First-principles data

At the r2SCAN meta-GGA level, Ga2Pd5Yb [No. 139] shows a mean atomic volume of 15.8 Å^3/atom.
Measurements on BaP2Zn2 (I4/mmm) find a volume of 21.37 Å³/atom (diffraction). According to r2SCAN meta-GGA, BaP2Zn2 [No. 164] has a mean atomic volume of 22.1 Å^3/atom.
According to r2SCAN meta-GGA, Ti4V9 [No. 166] has a mean atomic volume of 14.8 Å^3/atom.
According to r2SCAN meta-GGA, Ag3Zn [No. 123] has a mean atomic volume of 16.4 Å^3/atom.
At the r2SCAN meta-GGA level, Au3Sb2 [No. 166] shows a mean atomic volume of 22.4 Å^3/atom.
At the r²SCAN+rVV10 level, At6KRb5 [No. 12] shows a mean atomic volume of 51.1 Å^3/atom.
In experiments on Pd3Tl (I4/mmm), the volume is 16.11 Å³/atom (diffraction). At the r2SCAN meta-GGA level, TiAl3-type Pd3Tl [No. 139] shows a mean atomic volume of 16.5 Å^3/atom.
According to r2SCAN meta-GGA, Ge5N2Sr6 [No. 59] has a mean atomic volume of 25.4 Å^3/atom.
According to r2SCAN meta-GGA, Na6P4S16Sr3 [No. 160] has a mean atomic volume of 23.2 Å^3/atom.
According to r2SCAN meta-GGA, Bi3GaO6 [P21/c] has a mean atomic volume of 13.9 Å^3/atom.
Experimentally, ZnMoO4 (P-1) has a volume of 14.27 Å³/atom (diffraction). According to r²SCAN+rVV10, ZnMoO4 (zinc molybdate) [No. 15] has a mean atomic volume of 11.7 Å^3/atom.
At the r2SCAN meta-GGA level, Ni3Si4 [No. 166] shows a mean atomic volume of 12.8 Å^3/atom.